r²SCAN+U with independent particles and G0W0's gap, where absorption reaches 1 per μm predicts that barium manganite (space group #186) (r2SCAN+U relaxed structure) (remark: by direct transitions alone, 0.59 eV above the indirect gap) has a theoretical optical (excitonic) gap of 4.52 eV. r²SCAN+rVV10 with independent particles and G0W0's gap, where absorption reaches 1 per μm predicts that triclinic thallium antimony sulfide (cell and ions relaxed in r2SCAN+rVV10) has a theoretical optical (excitonic) gap of 2.35 eV. Experimentally, it has a band gap of 1.42 eV (thermal gap, conductivity vs temperature). G0W0 and the Wannier-Mott model, for the lowest exciton, which may be dark or indirect predicts that alpha-sodium antimony disulfide (r2SCAN-optimized structure) (remark: with the binding by the Wannier–Mott model) has a theoretical optical (excitonic) gap of 1.93 eV. In experiments on it, the band gap is 1.73 eV (monoclinic, powder, 300 K, UV-Vis diffuse reflectance). G0W0 and the Wannier-Mott model, for the lowest exciton, which may be dark or indirect predicts that Ruddlesden-Popper Ba3Zr2S7 (space group #136) (cell and ions relaxed in r2SCAN+rVV10) (remark: estimated for the indirect exciton, with the direct one at 1.87 eV, and with the binding by the Wannier–Mott model) has a theoretical optical (excitonic) gap of 1.79 eV. In the lab, it shows a band gap of 1.28 eV (single crystal, 295 K, photoluminescence peak). r²SCAN+rVV10 with independent particles and HSE06's gap, where absorption reaches 1 per μm gives NaCl-type barium selenide (cell and ions relaxed in r2SCAN+rVV10) (remark: by direct transitions alone, 0.23 eV above the indirect gap) a theoretical optical (excitonic) gap of 3.04 eV. As measured, it has a band gap of 3.7 eV. r²SCAN+rVV10 with independent particles and HSE06's gap, where absorption reaches 1 per μm predicts that defect chalcopyrite mercury indium selenide (cell and ions relaxed in r2SCAN+rVV10) has a theoretical optical (excitonic) gap of 1.49 eV. As measured, it has a band gap of 1.58 eV (experimental column of Table 2). r²SCAN with independent particles and HSE06's gap, where absorption reaches 1 per μm gives ThOTe (space group P4/nmm) (on the r2SCAN structure) (remark: it relaxed far from the starting structure) a theoretical optical (excitonic) gap of 1.67 eV. When ThOTe (P4/nmm) is measured, the optical gap is 1.45 eV (at an unstated temperature, by optical absorption, on a single crystal). G0W0 and the Wannier-Mott model, for the lowest exciton, which may be dark or indirect gives CsTmCdTe3 (space group Cmcm) (on the r2SCAN+rVV10 structure) (remark: with the binding by the Wannier–Mott model; 4f levels left out) a theoretical optical (excitonic) gap of 2.80 eV. As measured, it has a band gap of 2.01 eV (orthorhombic). r²SCAN+rVV10 with independent particles and HSE06's gap, where absorption reaches 1 per μm predicts that calcium iodide (space group #164) (cell and ions relaxed in r2SCAN+rVV10) (remark: by direct transitions alone, 0.65 eV above the indirect gap) has a theoretical optical (excitonic) gap of 5.21 eV. In the lab, it shows a band gap of 6.0 eV. G0W0 and the Bethe-Salpeter equation, for the lowest exciton, which may be dark or indirect predicts that magnesium aluminate spinel (r2SCAN-optimized structure) has a theoretical optical (excitonic) gap of 8.17 eV. r²SCAN with independent particles and HSE06's gap, where absorption reaches 1 per μm predicts that chalcopyrite cadmium germanium phosphide (r2SCAN-optimized structure) has a theoretical optical (excitonic) gap of 1.88 eV. When it is measured, the band gap is 1.72 eV (chalcopyrite, 298 K, direct). G0W0 and the Bethe-Salpeter equation, for the lowest exciton, which may be dark or indirect gives K2Sn2S5 (space group C2/c) (on the r2SCAN+rVV10 structure) (remark: estimated for the indirect exciton, with the direct one at 2.60 eV) a theoretical optical (excitonic) gap of 2.41 eV. As measured, it has a band gap of 2.36 eV (monoclinic). r²SCAN+rVV10 with independent particles and HSE06's gap, where absorption reaches 1 per μm gives RbSn2Br5 (space group #140) (cell and ions relaxed in r2SCAN+rVV10) (remark: by direct transitions alone, 0.24 eV above the indirect gap) a theoretical optical (excitonic) gap of 3.26 eV. As measured, it has an optical gap of 3.08 eV (powder, 295 K, diffuse reflectance). G0W0 and the Bethe-Salpeter equation, for the lowest exciton, which may be dark or indirect gives perovskite neodymium scandate (r2SCAN-optimized structure) (remark: 4f levels left out) a theoretical optical (excitonic) gap of 6.26 eV. Measurements on NdScO3 (Pnma) find an optical gap of 5.52 eV (extrapolated as a direct edge, at an unstated temperature, by spectroscopic ellipsometry, on a film). r²SCAN with independent particles and HSE06's gap, where absorption reaches 1 per μm gives frohbergite (iron ditelluride) (r2SCAN-optimized structure) (remark: by direct transitions alone, 0.65 eV above the indirect gap) a theoretical optical (excitonic) gap of 1.74 eV. In experiments on FeTe2 (Pnnm), the band gap is 0.92 eV (marcasite, polycrystal, thermal gap, from data above 600 K). r²SCAN with independent particles and HSE06's gap, where absorption reaches 1 per μm gives zinc-blende aluminum arsenide (space group #216) (r2SCAN-optimized structure) (remark: by direct transitions alone, 0.82 eV above the indirect gap) a theoretical optical (excitonic) gap of 2.92 eV. Experimentally, it has a band gap of 2.2 eV (298 K).